Calculated properties

Crystal, Space group, Case, Method, Remark, Theoretical bandgap energy [eV], expt.
Pb5S2I6, C2/m, after r2SCAN+rVV10 structural relaxation, DFT-HSE06, -, 2.45, band gap 1.73 eV (diffuse reflectance)
In2SrO4, Pnma, with r2SCAN cell and atomic positions, LC-ωPBE, -, 8.80, "band gap 3.8 eV (orthorhombic, powder, UV-vis diffuse reflectance)"
BaH2, Pnma, -, DFT-HSE06, -, 3.84, -
CsPbI2Br, Pnma, -, revPBE, -, 2.01, -
β-Na2S2, P63/mmc, -, r²SCAN0, -, 3.32, -
NaScSe2O6, Pnma, with r2SCAN cell and atomic positions, r²SCANh, -, 5.15, "optical gap 5.5 eV (298 K, UV-vis diffuse reflectance)"
CdSr2Ge2OS6, P-421m, -, BEEF-vdW, -, 2.34, band gap 2.95 eV (tetragonal)
delafossite AlCuO2, R-3m, -, HSEsol, -, 3.59, -
Ba6SbB3S12, P21/c, after r2SCAN+rVV10 structural relaxation, PBE0, -, 4.06, -
defect chalcopyrite Ga2HgS4, -, with r2SCAN cell and atomic positions, G₀W₀@PBE, -, 2.67, band gap 2.84 eV
Nd10OSe14, I41/acd, -, revTPSS, 4f levels left out, 1.46, -
HgCl, I4/mmm, after r2SCAN+rVV10 structural relaxation, PBE0, -, 3.99, band gap 3.5 eV
ordered scheelite-type Mo2FeBi3O12, -, -, PBE+D3, D3 may have made this false, 1.36, -
Tl3AsS4, Pnma, on the r2SCAN+rVV10 structure, evGW0, -, 2.73, band gap 1.8 eV
FeSi-type RuGe, -, -, DFT-HSE06, -, 0.61, "band gap 0.15 eV (B20 cubic, ceramic, electrical resistivity)"
Rb4Ge(P2S6)2, C2/c, on the r2SCAN+rVV10 structure, B3LYP, -, 3.45, Rb4Ge(P2S6)2 (monoclinic): band gap 3.0 eV
ErPO4, I41/amd, -, DFT-PBEsol, 4f levels left out, 6.07, -
AgIO3, Pca21, after r2SCAN+rVV10 structural relaxation, DFT-HSE06, -, 3.82, band gap 3.4 eV (approximate value)
Zn3As2, P42/nmc, with r2SCAN cell and atomic positions, DFT-HSE06, -, 0.62, Zn3As2 (tetragonal): band gap 0.93 eV (300 K)
KInTe2O6, Pnma, -, r²SCAN+D3, -, 3.23, -
BSb, F-43m, with r2SCAN cell and atomic positions, CAM-B3LYP, -, 3.87, -
stephanite (Ag5SbS4), -, with r2SCAN cell and atomic positions, DFT-HSE06, -, 1.56, band gap 1.6 eV (stephanite)
trigonal ZrLi2F6, -, -, HSEsol, -, 9.20, -
Tl6SeI4, P4/mnc, on the r2SCAN+rVV10 structure, evGW0, -, 2.57, band gap 1.86 eV
BaN6, P21/m, -, PBE0, -, 5.87, -
TiS3, P21/m, -, B3LYP, it relaxed far from the starting structure, 1.56, band gap 1.3 eV
CdCl2-type NiCl2, -, -, rVV10, -, 1.25, "band gap 4.7 eV (single crystal, 100 K, photoconductivity)"
BiTlTe2, R-3m, after r2SCAN+rVV10 structural relaxation, CAM-B3LYP, -, 2.66, -
B6P, R-3m, on the r2SCAN structure, G₀W₀@r²SCAN, -, 3.38, band gap 3.35 eV
ferroselite (FeSe2), -, -, r²SCANh, -, 1.72, band gap 0.9 eV
CsErZnSe3, Cmcm, -, PBE0, 4f levels left out, 3.82, "optical gap 2.56 eV (for the face normal to the 10.9 Å axis, at an unstated temperature, by optical absorption, on a single crystal)"
Li2SiO3, Cmc21, -, r²SCAN+D3, -, 6.17, -